{"formula": "tetragonal RuNi", "sg": "P4/mmm", "xc": "DFT-r2SCAN", "remark": "without LO-TO splitting", "top optical phonon [cm⁻¹]": 235}
{"formula": "gamma-Nb4N3", "case": "-1.6% (001) biaxial strain", "xc": "PET-OMAD-S (machine-learned potential)", "volume [Å³ per atom]": 11.4}
{"formula": "hcp iridium", "sg": "P6_3/mmc", "case": "under 15 GPa pressure", "xc": "DFT-r2SCAN", "density of states within about 0.2 eV of the Fermi level [states/eV per atom]": 1.079}
{"formula": "wurtzite BP", "sg": "P63mc", "xc": "GFN1-xTB (tight binding)", "elastic constant C33 [GPa]": 417.4, "elastic constant C44 [GPa]": 114.1}
{"formula": "trigonal GaAlAs2", "sg": "P3m1", "case": "+3.6% equibiaxial strain in (0001), other strain components zero", "xc": "revPBE+SOC", "hole mass (harmonic mean over directions) [m_e]": 0.103}
{"formula": "cubic perovskite RbBiO3", "sg": "Pm-3m", "case": "constrained to the CsBiO3 lattice", "xc": "BLYP", "density of states within about 0.2 eV of the Fermi level [states/eV per atom]": 0.874}
{"formula": "rhombohedral Zn2SnGeO6", "sg": "R3", "xc": "DFT-PBE", "remark": "without LO-TO splitting", "top optical phonon [cm⁻¹]": 663}
{"formula": "hcp elemental ruthenium", "sg": "P6_3/mmc", "case": "-1.6% (10-10) biaxial strain", "xc": "PET-OMat-S (machine-learned potential)", "energy relative to the unstrained cell [meV/atom]": 14.08, "mean in-plane stress, positive in tension [GPa]": -10.71}
{"formula": "ReSSe", "sg": "R3m", "xc": "DFT-PBE", "density of states within about 0.2 eV of the Fermi level [states/eV per atom]": 0.676, "mean Fermi velocity [10⁵ m/s]": 3.598}
{"formula": "RuIr2Ni", "sg": "P3m1", "xc": "DFT-PBE", "remark": "doubtful: it includes the strain energy of another functional's geometry", "energy of formation [eV per atom]": 0.08}
{"formula": "HfZr3S8", "sg": "Amm2", "xc": "DFT-r2SCAN", "density [g/cm³]": 4.743, "mean distance to the nearest neighbour [Å]": 2.532, "lattice constant a [Å]": 4.407, "lattice constant b [Å]": 8.770, "lattice constant c [Å]": 12.84, "mean distance from the S site to its 2 nearest neighbours [Å]": 2.535}
{"formula": "monoclinic LuAg2FeO4", "sg": "C2/m", "xc": "SevenNet-0 (machine-learned potential)", "lowest optical phonon at the zone centre (negative if imaginary) [cm⁻¹]": 61.66}
{"formula": "NiAs-type MoN", "sg": "P63/mmc", "case": "+0.75% biaxial strain in the (0001) plane", "xc": "DFT-PBEsol", "strain normal to the (0001) plane [%]": -0.435}
{"formula": "ThPt2Si2", "sg": "P4/nmm", "case": "-3% biaxial strain in the (001) plane, other dimensions held", "xc": "SCAN", "density of states within about 0.2 eV of the Fermi level [states/eV per atom]": 0.320}
{"formula": "AgInTe2", "sg": "R3m", "xc": "rSCAN", "remark": "doubtful: it includes the strain energy of another functional's geometry", "energy of formation [eV per atom]": -0.30, "expt.": "AgInTe2 (I-42d): formation enthalpy -115.1 kJ/mol (powder, 298 K, solid-state EMF at 420-489 K)"}
{"formula": "wurtzite GaP", "sg": "P63mc", "case": "+1.5% biaxial strain in the (11-20) plane", "xc": "GFN1-xTB (tight binding)", "volume [Å³ per atom]": 23.0, "expt.": "unstrained GaP (F-43m): volume 20.24 Å³/atom (diffraction)"}